Formula; Symmetry; Functional; Mean atomic volume [Å³ per atom]; experiment
LiCd7; Fm-3m; r²SCAN; 21.0; -
tetragonal Cu1 Ga2 Ti1; P4/mmm; r²SCAN; 14.2; -
cubic Ba1 O3 V1; Pm3̄m; r²SCAN; 12.2; -
tetragonal Ba1 Li4 Pd2; I4/mmm; r²SCAN; 18.7; -
hexagonal Si10 Ta1 V2 W2; P6₂22; r²SCAN; 13.3; -
cubic Nb1 Rh7; Fm3̄m; r²SCAN; 14.1; -
orthorhombic O5 Sr1 V2; Pmmn; r²SCAN; 13.3; -
tetragonal Ti1 W7; P4/mmm; r²SCAN; 15.8; -
La2Ti2O7; Cmc21; r²SCAN+rVV10; 12.5; La2Ti2O7 (P21): volume 12.65 Å³/atom (diffraction)
orthorhombic Be1 C2 Mo4; Cmcm; r²SCAN; 11.7; -
Ti2CuGe4; Cmcm; r²SCAN; 15.4; -
orthorhombic Ca14 Cd1 Cu1 O16; Pmmm; r²SCAN+U; 13.5; -
tetragonal Ba6 Ga2 O10; I4/m; r²SCAN; 17.9; -
orthorhombic C1 Er3 Se2; Immm; r²SCAN; 20.6; -
cubic Co2 Ga1 Hf1; Fm3̄m; r²SCAN; 13.6; -
BiS2; C2/m; r²SCAN+D4; 24.2; -
triclinic In1 Se3; P1; rev-vdW-DF2; 28.8; -
tetragonal ordered Mg₀.₅Hg₀.₅Te; I4̄2d; r²SCAN; 34.7; -
tetragonal Se4 Si1 Y5; I4/m; r²SCAN; 24.2; -
tetragonal Al5 Hf1 Ir1; P4/mmm; r²SCAN; 16.8; -
BaSb8; P-1; r²SCAN; 36.5; -
Mn3FeS6; R-3; r²SCAN; 17.7; -
orthorhombic O3 Sr1 Zn2; Cmc2₁; HSEsol; 13.8; -
PrHfF7; P21; r²SCAN0; 16.7; -